Computed values

monoclinic TiHfSrBaO<sub>6</sub> [Cm, monoclinic] / DFT (PBE) / V/N: 13.6 A^3/atom
monoclinic Si<sub>2</sub>GeN<sub>4</sub> [P2<sub>1</sub>/m, monoclinic], oxygen substitutional on nitrogen (O<sub>N</sub>) (site 2 of 4), 1-in-16 replacement / SevenNet-0 (machine-learned potential) / substitution energy E<sub>sub</sub>: -1.17 eV
Sc2O3 [C2/m] / rigid-ion Morse (force field) / V/N: 12.2 A^3/atom; vs experiment: Sc2O3 (Ia-3): volume 11.80 Å³/atom (diffraction)
tetragonal MnLiAs [P4/nmm, tetragonal] / DFT (PBE) (remark: not the ground state) / magnetic moment: 0.54 μB per atom
hexagonal WNbS<sub>4</sub> [P-6m2, hexagonal], tantalum substitutional on tungsten (Ta<sub>W</sub>), 1-in-4 replacement / GFN1-xTB (tight binding) / average DOS within approximately ±0.4 eV of the Fermi level: 0.635 states/eV per atom
rhombohedral Al<sub>3</sub>ScO<sub>6</sub> [R3, rhombohedral] / DFT (PBEsol) / compression modulus: 219 GPa
trigonal GaSrGeH [P3m1, trigonal], lanthanum substitutional on strontium (La<sub>Sr</sub>), 1-in-9 replacement / DFT (PBEsol) / substitution energy E<sub>sub</sub>: -0.22 eV
Fe<sub>4</sub>S<sub>2</sub>TeSe, two-dimensional crystal / WC (remark: doubtful: the cell and its end members may not have kept one structure) / mixing enthalpy ΔH<sub>mix</sub> with respect to Fe<sub>2</sub>SSe and Fe<sub>2</sub>STe in the same 2D structure: -1.537 meV/atom